DFT results

formula & space group & method & result & observed \\
\hline
Li$_{2}$CO$_{3}$ & Cmc2$_{1}$ & hybrid DFT (HSE06) & theoretical min. direct gap 7.44 eV & Li2CO3 (C2/c): optical gap = 7.5 eV (roughly, between 7.1 and 7.6 eV by the onset's assumed shape, at 295 K, by reflection electron energy loss spectroscopy) \\
CoFeVO$_{5}$ & C2/c & r²SCAN+U & theoretical min. direct gap 2.05 eV & - \\
RbNaPtAs$_{2}$ & Cmcm & hybrid DFT (HSE06) & theoretical min. direct gap 1.65 eV & - \\
RbMn2I5 & C2 & hybrid DFT (HSE06) & theoretical min. direct gap 4.38 eV & - \\
Li2BaSrN2 & P-4m2 & DFT (r2SCAN) & theoretical min. direct gap 0.65 eV & - \\
CuGaSeS & I2$_{1}$2$_{1}$2$_{1}$ & hybrid DFT (HSE06) & theoretical min. direct gap 1.76 eV; crystallographic density D$_{x}$ 4.95 g cm⁻³; ΔE vs. competing phases 9 meV atom⁻¹ & CuGaSeS (I-42d): optical gap = 1.92 eV (absorption) \\
HgBr$_{2}$ & Cmc2$_{1}$ & hybrid DFT (HSE06) & theoretical min. direct gap 3.33 eV & band gap = 3.5 eV (end member of Hg(BrxI1-x)2) \\
CsTlSe & C2/m & r²SCAN+rVV10 & theoretical min. direct gap 1.81 eV & - \\